MgZnSiO4 (space group Imma), ion: Mn2+, site: Mg; a hybrid's calculation of manganese's light (HSE06 ΔSCF on r²SCAN+U's structure, scaled to measurement); Mn²⁺ photoluminescence (PL) energy 1.66 eV